CuO2 (copper oxide) [#136] by LDA+U => density of states within about 0.2 eV of the Fermi energy 0.798 states/eV per atom
intermetallic Fe4ZnGa3 [#166], -0.8% uniaxial strain along [1-100] by HISS (remark: doubtful: the run may have ended in a false, metastable or unconverged electronic or spin state) => magnetic moment 1.35 Bohr magnetons per atom
tetragonal BiFeO3, +2.4% uniaxial strain along [110] by r²SCAN+rVV10 => V/N 13.0 Å^3/atom; vs expt.: unstrained BiFeO3 (R3c): volume = 12.48 Å³/atom (diffraction)
CaTiN2O8 [#147] by mBJ => hole eff. mass (directional harmonic avg.) 1.941 mₑ
intermetallic Ti2Ir3Ru3 [#164] by r2SCAN => V/N 14.2 Å^3/atom
Ge6H14O5 [C2], at 3 GPa by HISS => calculated minimum direct band gap 4.988 eV
Ag2BrI [#123], on the lattice of Na2BrI by r²SCAN0 => calculated E_gap 2.78 eV
La2NiPdZn [Imm2] by optB86b-vdW (remark: doubtful: it includes the strain energy of another functional's geometry) => E_f -0.54 eV atom⁻¹